Computed values

FeCo3 (Pm-3m), (111) surface, film 4.0 angstroms in thickness by vdW-DF-cx => net spin moment 1.97 μB/atom
Li3Cl2Br (P3m1), selenium replacing bromine (site 1 of 2), doped with 25% selenium by PBE0 (remark: doubtful: the moment doesn't fit the electron count, so bands are partly filled on this k-mesh) => computed largest Eg near the Fermi energy 2.817 eV, computed HOMO-LUMO gap 0.000 eV, total spin moment ms of the cell 0.778 Bohr magnetons, maximum local spin moment 0.511 Bohr magnetons
WMoS2Se2 (Pm), nanosheet, 1L nanosheet by rev-vdW-DF2 (remark: doubtful) => ionization potential (IP) 6.11 eV
WC-type NbN (P-6m2), (11-20) surface, 7.3 Å film by GGA-PBEsol => work function Φ 4.13 eV [experiment: NbN (phase not stated): work function = 3.92 eV]
HfSnSe4 (Pc) by PW91 => computed Eg 0.00 eV
ordered Mg0.6Zn0.4O (R-3m), copper replacing magnesium (site 1 of 2), substitution level 1/12 by GGA-PBE => total spin moment ms of the cell 1.001 Bohr magnetons, maximum local spin moment 0.568 Bohr magnetons
TiSiC2 (P3m1), neutral silicon monovacancy (site 2 of 2), -1.5% biaxial epitaxial strain on (0001) (ordered-phase indexing), 32-atom simulation cell by AM05 (remark: doubtful: the cell, or its vacuum, may be too small for this result) => computed largest Eg near the Fermi energy 0.849 eV, computed HOMO-LUMO gap 0.849 eV
LaCuOS (P4/nmm), (100) surface, 3.9 Å film by r²SCAN => ionization potential (IP) 4.27 eV
Ba2InBi (Amm2), (010) surface, film 10.6 angstroms in thickness by GGA-PBE => average nearest-neighbor distance 3.360 angstrom, film thickness measured between the outermost atomic centers 8.040 angstrom, smallest interatomic separation 3.074 angstrom
ordered Ge0.5Sn0.5C (R3m), (11-20) surface, film 5.1 angstroms in thickness by GGA-PBEsol (remark: doubtful: it includes the strain energy of another functional's geometry) => surface energy 1.03 J/m^2
ScZnInO4 (R3m), boron replacing zinc, substitution level 1/4 by r²SCAN => substitution energy E_sub 0.23 eV
β-gallium oxide (C2/m), (100) surface, film 11.9 angstroms in thickness by HSE06@PBE => electron affinity 4.44 eV [experiment: electron affinity = 4 eV (single crystal, (100) face, photoemission spectroscopy)]
ordered Mg0.5Zn0.5Se (R-3m), neutral magnesium on the zinc site, periodic cell with 28 atoms by PBE0@PBE => computed largest Eg near the Fermi energy 2.035 eV, computed HOMO-LUMO gap 2.035 eV
palladium disulfide (Pbca) by GGA-PBEsol (remark: doubtful) => DOS within ~0.4 eV of EF 0.200 states/eV per atom
ordered Ge0.1Si0.9 (Cm), neutral native germanium interstitial, in the germanium-rich limit, using a cell of 30 atoms by r²SCAN => defect formation enthalpy ΔHf 4.49 eV
fcc cobalt by GGA-PBEsol => unit-cell parameter a 3.477 angstrom, crystal density 9.309 g/cc, average nearest-neighbor distance 2.459 angstrom, Co–neighbour distance averaged over the 12 closest atoms 2.459 angstrom [experiment: a = 3.544 Å (fcc, high-temperature phase), density = 8.8 g/cm³ (fcc, 298 K)]
SrZn2N2 (P-3m1), (11-20) surface, film 5.4 angstroms in thickness by GGA-PBE => electron affinity 3.38 eV
K4CdP2 (R-3m) by r²SCAN => volume 36.1 Å³ per atom
CoAl6 (I4/mmm), (100) surface, film 4.2 angstroms in thickness by GGA-PBEsol => average nearest-neighbor distance 2.620 angstrom, film thickness measured between the outermost atomic centers 2.807 angstrom, smallest interatomic separation 2.245 angstrom
tetrapalladium sulfide (P-42_1c), (100) surface, film 5.2 angstroms in thickness by GGA-PBE => surface energy 0.87 J/m^2
fcc silver by GGA-PBE => DOS within ~0.4 eV of EF 0.290 states/eV per atom, G_Hill 28.08 GPa, VRH-averaged elastic modulus E 76.44 GPa, elastic stiffness coefficient c11 112.0 GPa, elastic stiffness coefficient c12 81.51 GPa, elastic stiffness coefficient c44 42.21 GPa [experiment: shear modulus = 29 GPa (polycrystal, cast block, average over directions, torsion), Young's modulus = 75.8 GPa (fcc, average), C11 = 122 GPa (fcc), C12 = 93.4 GPa (A1, single crystal, 298 K, adiabatic), C44 = 46.5 GPa (single crystal, 300 K)]
PbGe (F-43m), neutral lead on the germanium site, in the lead-rich limit, using a cell of 32 atoms by PET-MAD-S 1.6 (machine-learned potential) => defect formation enthalpy ΔHf 0.44 eV
PdPtSn8 (C222), (100) surface, film 12.9 angstroms in thickness by GGA-PBE => DOS within ~0.2 eV of EF 0.526 states/eV per atom
NbWO4 (Cmmm) by PET-OMAD-S (machine-learned potential) => G_Hill 114.6 GPa, VRH-averaged elastic modulus E 300.2 GPa